DFT results

Compound  Symmetry  System  Method  Remark  Result  experimental value
Ni6Dy3CaP6O2  P4mm  -  r²SCAN  -  average volume per atom 14.4 Å³ per atom  -
gallium(III) antimonide  Pbam  -  r2SCAN+rVV10  -  bulk modulus B_0 49 GPa  GaSb (cubic, F-43m): bulk modulus 56.35 GPa (298 K)
calcite-type gallium orthoborate  -  temperature: 300  Boltzmann equation in the hybrid HSE06  -  orientationally averaged κ_ph at T = 300 K from the BTE with HSE06 force constants 15.63 W/(m·K); HSE06 lattice thermal conductivity along the least conductive direction at 300 K 15.5 W/(m·K); ratio of largest to smallest principal lattice thermal conductivity at 300 K from the phonon Boltzmann equation at the HSE06 level 1.02; phonon ⟨Γ/ω⟩ at 300 K (HSE06, BTE) 1.16 %; wave-like tunneling fraction of κ_L at 300 K from the Boltzmann transport equation with HSE06 2.58 %  -
Zn4Ag8La  I4/mmm  -  r²SCAN  -  average volume per atom 17.7 Å³ per atom  -
KBi(CO3)2  P21  -  HSE06  -  theoretical band gap E_g 5.59 eV  -
AuHf2C  P63/mmc  -  G0W0 from r2SCAN  -  G0W0 quasiparticle lifetime of electrons 2 eV above the Fermi level 5.2 fs; G0W0 electron inelastic scattering length at 2 eV 2.4 nm; G0W0 electron inelastic scattering length at 5 eV 0.8 nm; G0W0 quasiparticle lifetime of holes 2 eV below the Fermi level 5.8 fs; G0W0 hole inelastic mean free path at 2 eV 3.2 nm  -
NiBe2O3  P42/mmc  -  r²SCAN  -  bulk modulus B_0 222 GPa  -
Ca3LaInO4  I4mm  -  r²SCAN  -  average interband ε_2 from 800 to 2500 nm 10.9; mean absorption cross section per unit volume of a small sphere in water at wavelengths from 700 to 1350 nm 8.8 μm² per μm³; mean absorption cross section per unit volume of a small sphere in water at wavelengths from 400 to 700 nm 25.0 μm² per μm³  -
ScHfNb4  P-3m1  -  PBEsol  -  G 36 GPa; Young modulus 100 GPa  -
Mg3AlB6O  R3m  spin-orbit: if heavy  phonons alone in r2SCAN, at 300 K  -  phonon contribution to the electrical resistivity at 300 K 9.71 micro-ohm cm; electron λ_mfp (300 K, r2SCAN, any SOC correction applied) 27.1 nm  -
PdMnO4  P21212  -  r2SCAN+U  -  average volume per atom 9.8 Å³ per atom  -
InBi2O6  P42/mnm  -  r²SCAN  -  density 8.27 g/cm^3; formation energy ΔE_cp relative to the most competing phases 43 meV per atom; cohesion energy 3.85 eV per atom; D(E_F) 0.19 per eV per atom  -
IrBO3  P63/m  -  HSE06  -  theoretical min. direct gap 2.99 eV; theoretical electronic band gap E_g with SOC included 2.62 eV; density 7.83 g/cm^3; formation energy ΔE_cp relative to the most competing phases 211 meV per atom  -
ZnCoS2  I-42d  -  HSE06  -  theoretical band gap E_g 3.22 eV  -
barium metatantalate  P-31m  -  r2SCANh, of the electrons alone, at long wavelengths  -  birefringence δ 0.222; refractive index 1.887  -
MoV5Ge2  C2  -  r²SCAN  -  magnetic moment 0.00 μB/atom  -
GaSc3N  Pm-3m  (310) surface plane  r²SCAN  -  specific surface energy 1.80 J/m²  -
TiHfPb4O8  P-4b2  -  r²SCAN  -  theoretical Kane energy at the minimum direct band gap 0.04 eV  -
CdGe4Te4Se  P3m1  -  r2SCANh  without LO-TO splitting  maximum zone-center phonon frequency (no LO-TO splitting) 192 cm-1  -
NbTiBaTlO6  R3m  -  HSE06  -  theoretical band gap E_g 2.48 eV  -
CuAg2O4  P21/c  -  r2SCAN+U  -  bulk modulus B_0 94 GPa  -
beta-silver gallate  -  -  HSE06  -  magnetic moment 0.00 μB/atom  -
SnGa4Sb2Se  I-42m  -  r2SCAN+rVV10  -  r2SCAN-BTE κ_l ∥ a at 300 K 11.65 W/(m·K); κ_lat,b (300 K, BTE, r2SCAN) 11.65 W/(m·K); r2SCAN BTE lattice thermal conductivity along c at 300 K 9.62 W/(m·K); thermal-conductivity-weighted median phonon mean free path at 300 K from r2SCAN BTE calculations 152.2 nm; isotropic average of the lattice thermal conductivity tensor at 300 K without isotopic disorder (phonon Boltzmann equation, r2SCAN meta-GGA) 11.17 W/(m·K); four-phonon scattering rate of heat-carrying phonons normalized to their total rate at 300 K (Boltzmann equation, r2SCAN functional) 12.8 %  -
CuGaCl4  P-42c  -  r2SCAN+D4  -  average volume per atom 24.0 Å³ per atom  volume 24.90 Å³/atom (288 K, diffraction)